First-principles data

DFT-r2SCAN gives Sn-119 Moessbauer spectrometry of MnSnGeO5 [C2/c] an isomeric shift of Sn referred to CaSnO3 or SnO2 of 0.04 mm/s, a Sn quadrupole splitting of 0.81 mm/s, a Sn-site Vzz of -9.26 ×10²¹ V/m² and a (Vxx − Vyy)/Vzz at the Sn site of 0.60.
DFT-r2SCAN predicts that Sr4RuNbO8 [Cmmm] has an electron effective mass of 6.30 m_0.
DFT-r2SCAN gives CaAu6Zn3 [P1] a DOS at the Fermi level of 0.37 per eV per atom.
r²SCAN+rVV10 gives EuAl2Se2S2 [Cccm] an electron occupation of the 3p subshell per sulfur atom of 4.7 and a centroid of the occupied S 3p PDOS (E_VBM = 0) of -4.52 eV.
r²SCAN+U predicts that CaMnF5 [P2_1/c] has a m*_DOS (electrons) of 13 m_0, a CB effective density of states at 300 K of 1.2e+21 per cm³, a spacing of the two lowest conduction bands in the spin channel of the CBM of 0.02 eV, a hole mass of 7.4 m_0, a mh* (DOS) of 12 m_0 and a valence band effective density of states Nv at 300 K of 1e+21 per cm³.
DFT-r2SCAN gives SrZn2Al2 [I4/mmm] an enthalpy of formation of -0.33 eV atom⁻¹.
r²SCAN+rVV10 predicts that C10H7Cu3I2N2S [C2/m] has a C46 of -2.0 GPa.
r²SCAN+rVV10 gives La3BiNTe [P2_1/m] an electron occupation of the 5d subshell per lanthanum atom of 1.8, a La 5d-band center vs. EF (occupied states) of -2.73 eV, an electron occupation of the 4f subshell per lanthanum atom of 0.2, a La 4f-band center vs. EF (occupied states) of -2.31 eV, an electron occupation of the 6s subshell per bismuth atom of 1.6 and a Bi 6s-band center vs. EF (occupied states) of -10.71 eV.
DFT-r2SCAN predicts that Cs2Rb2PtO4 [C2/m] has an a-axis hole effective mass of 5.0 m_0 and a b-axis hole effective mass of 9.1 m_0.
r²SCAN+rVV10 gives K3Sm2AcSe6 [C2/m] an electron effective mass along b of 0.48 m_0, an electron mass in a direction 6° away from the perpendicular to the b–c plane of 0.52 m_0 and an effective mass mn* for electrons 6° away from the c axis of 0.71 m_0.
r²SCAN+rVV10 predicts that Ag2HgSnTeS3 [Cm] has a bulk elastic modulus of 46 GPa.
DFT-r2SCAN gives HfCrAl [Amm2] a Hf 5d PDOS at EF (states/eV/Hf atom) of 0.94, a Cr 3d PDOS at EF (states/eV/Cr atom) of 0.58 and an Al 3p PDOS at EF (states/eV/Al atom) of 0.23.
r²SCAN+rVV10 shifted to the HSE06 gap predicts that BaGdCuSe3 [Cmcm] has a refractive index in the long-wavelength limit of 2.58, an ε_inf of 6.67, a refractive index n (λ = 589 nm) of 2.81, a birefringence Δn at long wavelengths of 0.084, a Δn at 589 nm of 0.099 and a direct absorption onset at α = 1 μm⁻¹ of 2.45 eV.
DFT-r2SCAN gives Nb3Si2 [P4/mbm] an average Bader charge of Nb of 0.76 e and an average Bader charge of Si of -1.15 e.
DFT-r2SCAN predicts that Mg8Zr [I4/mmm] has an absorption cross section per unit volume of a small sphere in water from 400 to 700 nm of 8.9 μm²/μm³ and an absorption cross section per unit volume of a small sphere in water from 700 to 1350 nm of 3.0 μm²/μm³.
DFT-r2SCAN predicts that MgHf2Pt2 [P4/mbm] has a Hf 5d PDOS at EF (states/eV/Hf atom) of 0.98 and a Pt 5d PDOS at EF (states/eV/Pt atom) of 0.18.
DFT-r2SCAN predicts that FrCm2F8 [C2/m] has a Fermi-level density of states g(EF) in the presence of SOC of 0.65 per eV per atom.
DFT-r2SCAN predicts that Ir-193 Moessbauer spectrometry of ScRh6Ir [P4/mmm] has an Ir isomer shift relative to Ir metal of 0.74 mm/s.
DFT-r2SCAN predicts that ScRuPtIn [F-43m] has a plasma energy of 2.81 eV, a root mean square (RMS) electron velocity on the Fermi surface of 6.24 ×10⁵ m/s and an interconnect figure of merit ρλ of 41.8 ×10⁻¹⁶ Ω m².
DFT-r2SCAN gives Co3MnSe4 [P-43m] an atomic volume of 21.4 A^3/atom.
r²SCAN+rVV10 shifted to the HSE06 gap predicts that FrRbI2 [R-3m] has a direct absorption onset at α = 1 μm⁻¹ of 4.72 eV, a theoretical absorption onset relative to the band gap of 0.02 eV, a direct absorption onset at α = 10 μm⁻¹ of 5.48 eV, a linear absorption coefficient (direct transitions, 589 nm) of 0.00 per μm and an ideal PCE at 0.5 μm absorber thickness (direct transitions only) of 0.0 %.
DFT-r2SCAN predicts that Ca2Pt3ZnAl4 [P-4m2] has a Ca-site Vzz of 1.62 ×10²¹ V/m², a (Vxx − Vyy)/Vzz at the Ca site of 0.14, a size of the Ca NMR quadrupolar coupling CQ of 1.59 MHz, a highest Ca NQR frequency of 0.341 MHz, a Zn-site Vzz of 0.35 ×10²¹ V/m² and a (Vxx − Vyy)/Vzz at the Zn site of 0.00.
r²SCAN+U+rVV10 gives CeNiBr6 [P-31m] an atomic volume of 31.4 A^3/atom.
r²SCAN+U predicts that Na2CeCoF8 [P2/m] has an electron occupation of the 5d subshell per cerium atom of 1.1, a centroid of the occupied Ce 5d PDOS (E_VBM = 0) of -4.87 eV, an electron occupation of the 4f subshell per cerium atom of 0.8, a centroid of the occupied Ce 4f PDOS (E_VBM = 0) of -3.43 eV, an electron occupation of the 3d subshell per cobalt atom of 7.1 and a centroid of the occupied Co 3d PDOS (E_VBM = 0) of -2.09 eV.
DFT-r2SCAN gives BaAg4Ge [Cmcm] an enthalpy of formation of -0.15 eV atom⁻¹.
DFT-r2SCAN predicts that Y2Cu3AuGe4 [P-4m2] has an absorption cross section per unit volume of a small sphere in water from 400 to 700 nm of 15 μm²/μm³ and an absorption cross section per unit volume of a small sphere in water from 700 to 1350 nm of 6.0 μm²/μm³.
DFT-r2SCAN gives La4Pd10In21 [C2/m] a free-carrier plasma energy without interband screening of 3.33 eV, a lowest bare plasma energy over all polarisations of 1.96 eV, an energy of the lowest-lying plasmon of 12.08 eV, a localized surface plasmon resonance quality factor −ε1/ε2 at 633 nm of 0.28, a solar absorptance αs (opaque) of 37 % and a light transmittance τv of a 10 nm layer of 21 %.
DFT-r2SCAN gives Li23Sr6 [Fm-3m] an atomic volume of 28.7 A^3/atom. When it is measured, the volume is 29.39 Å³/atom (diffraction).
DFT-r2SCAN predicts that GdHPo [P-6m2] has an absolute local spin moment on Gd including SOC of 6.89 μ_B.
DFT-r2SCAN gives SrGaO2Cl [C2/m] an enthalpy of formation of -2.55 eV atom⁻¹.
DFT-r2SCAN gives NiIr3Ga3 [Cmmm] a plasma energy of 3.78 eV, a root mean square (RMS) electron velocity on the Fermi surface of 4.13 ×10⁵ m/s, an interconnect figure of merit ρλ of 17.3 ×10⁻¹⁶ Ω m², an ωp,min of 3.48 eV, a maximum plasma frequency of 4.30 eV and a product of bulk resistivity and mean free path (ρ0λ) along the optimal axis of 14.2 ×10⁻¹⁶ Ω m².
r²SCAN+rVV10 predicts that Tl2Ag2ThS4 [C2/m] has an electron effective mass of 0.35 m_0.